{"compound": "alpha-GeSe", "method": "r2SCAN+rVV10", "D_calc [g/cm3]": 5.295, "average nearest-neighbor distance [Å]": 2.556, "unit-cell parameter a [Å]": 11.00, "b [Å]": 3.801, "c-axis lattice parameter [Å]": 4.550, "mean distance between the selenium site and the 3 closest atoms [Å]": 2.559, "experimental value": "density 5.6 g/cm³ (orthorhombic, 298 K), a = 10.833, b = 3.836, c = 4.395 Å (orthorhombic alpha-GeSe, single crystal, 250.7 K, Pnma setting, single-crystal XRD, on the paper's own axes)"}
{"compound": "PtSeTe", "space_group": "P-3m1", "system": "ordered, space group P-3m1, 25% unlike pairs", "method": "r2SCAN+D3(BJ)", "D_calc [g/cm3]": 9.805, "average nearest-neighbor distance [Å]": 2.607, "unit-cell parameter a [Å]": 3.899, "c-axis lattice parameter [Å]": 20.67}
{"compound": "W2S3Se", "space_group": "P3m1", "method": "PBE+D3(BJ)", "D_calc [g/cm3]": 8.350, "average nearest-neighbor distance [Å]": 2.430, "unit-cell parameter a [Å]": 3.184, "c-axis lattice parameter [Å]": 12.30, "mean distance between the tungsten site and the 6 closest atoms [Å]": 2.440}
{"compound": "AuBiTe2 (gold bismuth telluride)", "space_group": "P3m1", "method": "GGA-PBEsol", "D_calc [g/cm3]": 7.741, "average nearest-neighbor distance [Å]": 2.802, "unit-cell parameter a [Å]": 4.582, "c-axis lattice parameter [Å]": 7.800, "first-shell ⟨d⟩ at the Te site [Å]": 2.865}
{"compound": "Cs3Na3O2Br2", "space_group": "Fmmm", "method": "GGA-PBE", "D_calc [g/cm3]": 3.601, "average nearest-neighbor distance [Å]": 2.792, "unit-cell parameter a [Å]": 9.075, "b [Å]": 10.98, "c-axis lattice parameter [Å]": 12.21, "mean distance between the sodium site and the 2 closest atoms [Å]": 2.335}
{"compound": "KZnErH6", "space_group": "P3m1", "method": "GGA-PBEsol", "remark": "not the ground state", "D_calc [g/cm3]": 5.200, "average nearest-neighbor distance [Å]": 1.913, "unit-cell parameter a [Å]": 5.042, "mean distance between the erbium site and the 3 closest atoms [Å]": 2.281}
{"compound": "Zr2Ti3N5 (zirconium titanium nitride)", "space_group": "I4/mmm", "method": "r²SCAN", "D_calc [g/cm3]": 6.150, "average nearest-neighbor distance [Å]": 2.144, "unit-cell parameter a [Å]": 3.115, "c-axis lattice parameter [Å]": 22.04, "mean distance between the zirconium site and the 6 closest atoms [Å]": 2.213}
{"compound": "SrHfS3", "space_group": "Pm-3m", "method": "GGA-PBEsol", "D_calc [g/cm3]": 5.040, "average nearest-neighbor distance [Å]": 2.666, "unit-cell parameter a [Å]": 4.924, "mean distance between the sulfur site and the 2 closest atoms [Å]": 2.462}
{"compound": "Au3Sb4Sn2", "space_group": "P-3m1", "method": "GGA-PBEsol", "remark": "doubtful", "D_calc [g/cm3]": 9.533}
{"compound": "MnRu3 intermetallic", "space_group": "P4/mmm", "method": "GGA-PBEsol", "remark": "doubtful", "D_calc [g/cm3]": 11.73, "average nearest-neighbor distance [Å]": 2.566, "unit-cell parameter a [Å]": 2.636, "c-axis lattice parameter [Å]": 7.298, "mean distance between the ruthenium site and the 8 closest atoms [Å]": 2.611}
{"compound": "Sn2BiTaO6", "space_group": "Pmm2", "method": "GGA-PBE", "D_calc [g/cm3]": 6.959, "average nearest-neighbor distance [Å]": 2.074, "unit-cell parameter a [Å]": 3.897, "b [Å]": 8.044, "c-axis lattice parameter [Å]": 5.506, "mean distance between the tin site and the 8 closest atoms [Å]": 2.771}
{"compound": "LiSbOTe", "space_group": "R3m", "method": "GGA-PBEsol", "D_calc [g/cm3]": 5.936, "average nearest-neighbor distance [Å]": 2.556, "unit-cell parameter a [Å]": 3.767, "c-axis lattice parameter [Å]": 18.60, "mean distance between the tellurium site and the 6 closest atoms [Å]": 2.963}
{"compound": "HfPb5C3Ge3", "space_group": "P3m1", "method": "GGA-PBEsol", "D_calc [g/cm3]": 9.185, "average nearest-neighbor distance [Å]": 2.476, "unit-cell parameter a [Å]": 3.569, "c-axis lattice parameter [Å]": 24.06, "first-shell ⟨d⟩ at the Pb site [Å]": 2.434}
{"compound": "AuYTe2 (gold yttrium telluride)", "space_group": "P3m1", "method": "GGA-PBEsol", "D_calc [g/cm3]": 7.193, "average nearest-neighbor distance [Å]": 2.852, "unit-cell parameter a [Å]": 4.648, "c-axis lattice parameter [Å]": 6.676, "mean distance between the yttrium site and the 4 closest atoms [Å]": 2.894}
{"compound": "Ag7MnAs4", "space_group": "P-42m", "method": "GGA-PBE", "D_calc [g/cm3]": 7.304, "average nearest-neighbor distance [Å]": 2.572, "unit-cell parameter a [Å]": 6.358, "c-axis lattice parameter [Å]": 6.240, "first-shell ⟨d⟩ at the Ag site [Å]": 2.818}
{"compound": "rock-salt InSe", "space_group": "Fm-3m", "method": "GGA-PBE", "D_calc [g/cm3]": 6.186, "average nearest-neighbor distance [Å]": 2.963, "unit-cell parameter a [Å]": 5.926, "mean distance between the selenium site and the 6 closest atoms [Å]": 2.963, "experimental value": "InSe (phase not stated): density 5.55 g/cm³"}